Computed values

According to GGA-PBEsol, O replacing C in CHfN2Nb2 in P-3m1, trigonal (1 in 4) has an a-axis length of 3.144 Å, a c lattice constant of 7.723 Å, a mean distance between the dopant and its 6 nearest neighbours of 2.372 Å and a per-atom volume change ΔV/V0 of 0.421 %.
At the PBE+D3 level, the (0 0 1) orthorhombic strontium tin oxide surface in Pnma, orthorhombic (11.6 Å film) shows an ionisation energy of 6.02 eV. When SrSnO3 (Pnma) is measured, the ionisation energy is 8.024 eV (film, 11 nm, in situ UPS).
According to MACE-MPA-0 (machine-learned potential), iron palladium (FePd) in P63/mmc, hexagonal has a formation energy of -0.01 eV atom⁻¹.
According to r²SCAN, W substituting for Nb (3-fold site) in Nb3C2I in P-3m1 (16.7% W) has a density of states N(E) averaged over approximately EF ± 0.4 eV of 0.484 states/eV per atom.
According to GGA-PBEsol, InS2Se2Ta in P21/c, monoclinic has a density of states N(E) averaged over approximately EF ± 0.4 eV of 0.343 states/eV per atom.
At the GGA-PBEsol level, the (110) surface of Mn2IrAu in P4/mmm (4.0 Å film) (remark: not the ground state) shows a magnetization M of 2.12 μB per atom.
According to SCAN, the (1 1 0) half-Heusler BiCoZr surface (4.4 Å film) has an EA of 3.71 eV.
At the MACE-MPA-0 (machine-learned potential) level, Co5Nb3Ni3 in Cm, monoclinic shows a formation energy of -0.14 eV atom⁻¹.
According to GGA-PBE, a neutral Al vacancy in aluminium arsenide (AlAs) (32-atom cell) (remark: doubtful: the moment doesn't fit the electron count, so bands are partly filled on this k-mesh) has a total spin moment per cell of 1.887 Bohr magnetons and a maximum site-projected spin moment of 0.135 Bohr magnetons.
At the r²SCAN level, neutral Ga on the Al site in ordered Ga0.5Al0.5N in R3m, rhombohedral (28-atom cell, from the pure elements) shows a ΔEf of 1.91 eV.
According to rev-vdW-DF2, 2H-tungsten telluride in P63/mmc, hexagonal has an atomic volume of 25.5 Å³/atom.
At the GLLB-SC level, neutral Cd on the Hg site in Cd2HgS2Se in P3m1, trigonal (24-atom cell) shows a calculated maximum bandgap in the neighbourhood of the Fermi energy of 1.032 eV and a calculated gap between the highest occupied and lowest unoccupied levels of 1.032 eV.
At the GGA-PBE level, a neutral O vacancy (site 2 of 3) in Ruddlesden–Popper Ba3O7Zr2 (24-atom cell) (remark: doubtful) shows a total spin moment per cell of 0.109 Bohr magnetons and a maximum site-projected spin moment of 0.004 Bohr magnetons.
At the WC level, the (1 1 0) zinc-blende tantalum monocarbide surface (10.2 Å film) shows an E_vac − EF of 3.90 eV. Experimentally, TaC (Fm-3m) has a work function of 3.93 eV (298 K).
According to GGA-PBEsol, the (001) surface of Ti2Ag in I4/mmm (12.1 Å film) (remark: doubtful: it includes the strain energy of another functional's geometry) has a surface energy per unit area of 2.97 J m-2.
At the rev-vdW-DF2 level, a 2D sheet of GeSb2Se2Te2 in R3m, rhombohedral (2 layers) shows an average distance from each atom to its closest neighbor of 2.878 Å, a vertical distance between the top and bottom atoms of 24.25 Å and a mean interlayer d-spacing of 13.49 Å.
At the LAK level, AlPb5S2Se2Te2 in Cm, monoclinic (close pair) shows a calculated maximum bandgap in the neighbourhood of the Fermi energy of 0.909 eV and a calculated gap between the highest occupied and lowest unoccupied levels of 0.000 eV.
At the DFT-LDA level, GeNi4O8Si in F-43m, cubic (remark: doubtful: it includes the strain energy of another functional's geometry) shows a formation energy referenced to the Fd-3m phases of Ni2SiO4 and Ni2GeO4 of 1.106 meV/atom.
According to LDA (VWN), rock-salt indium(III) phosphide in Fm-3m, cubic (remark: doubtful) has a density of states N(E) averaged over approximately EF ± 0.4 eV of 0.502 states/eV per atom.
According to PW91, the (1 1 0) surface plane of lutetium disilicate (Lu2Si2O7) in C2/m, monoclinic (5.3 Å film) has an ionisation energy of 6.28 eV.
According to AM05, a neutral Te vacancy in LaSbTe in P4/nmm, tetragonal (24-atom cell) (remark: doubtful) has a density of states N(E) averaged over approximately EF ± 0.4 eV of 0.264 states/eV per atom.
According to HSE06@PBE, the (1 1 1) cubic lithium sulphide surface (9.9 Å film) has a calculated Eg (direct) of 4.385 eV.
At the GGA-PBE level, the (10-10) delta′-niobium mononitride surface in P63/mmc, hexagonal (5.2 Å film) shows a surface energy per unit area of 2.11 J m-2.
At the SevenNet-0 (machine-learned potential) level, LiLaSb2 in P4/nmm shows a lowest zone-centre optic mode frequency (negative when imaginary) of 37.84 cm-1.